First-principles data

Sc4Sb3Se (space group Cmmm)
functional: r²SCAN
electrical resistivity at 300 K: 22.0 μΩ cm

RuLaSi3 (space group I4mm)
functional: r²SCAN
electrical resistivity at 300 K: 27.0 μΩ cm

Ta2MoRh (space group Fm-3m)
functional: r²SCAN
electrical resistivity at 300 K: 30.0 μΩ cm

dicopper antimonide (space group P4/nmm)
functional: r²SCAN
electrical resistivity at 300 K: 9.4 μΩ cm

OsScGe (space group P-62m)
functional: r²SCAN
electrical resistivity at 300 K: 92.0 μΩ cm

Pt5Mg2B (space group I4mm)
functional: PBEsol+SOC
electrical resistivity at 300 K: 17.0 μΩ cm

Mn2CaGe2 (space group I4/mmm)
functional: GGA-PBEsol
electrical resistivity at 300 K: 79.0 μΩ cm

AlFe6Ge (space group P4/mmm)
functional: GGA-PBEsol
electrical resistivity at 300 K: 18.0 μΩ cm

Nb3N2 (space group R-3c)
functional: r²SCAN
electrical resistivity at 300 K: 47.0 μΩ cm

Al3Ni5 (space group Cmmm)
functional: r²SCAN
electrical resistivity at 300 K: 12.0 μΩ cm

PtNiSi2 (space group P2_1/m)
functional: r²SCAN
electrical resistivity at 300 K: 21.0 μΩ cm

NiHf6Sb2 (space group P-62m)
functional: PBEsol+SOC
electrical resistivity at 300 K: 46.0 μΩ cm

B2 RuHf
functional: r²SCAN
electrical resistivity at 300 K: 5.6 μΩ cm

Nb3Sb (space group Pm-3n)
functional: r²SCAN
electrical resistivity at 300 K: 69.0 μΩ cm
experiment: resistivity = 72 μΩ cm (single crystal, 300 K, four-probe ac)

Au4Lu (space group I4/m)
functional: PBEsol+SOC
electrical resistivity at 300 K: 11.0 μΩ cm

AuEuP (space group P6_3/mmc)
functional: GGA-PBEsol
electrical resistivity at 300 K: 49.0 μΩ cm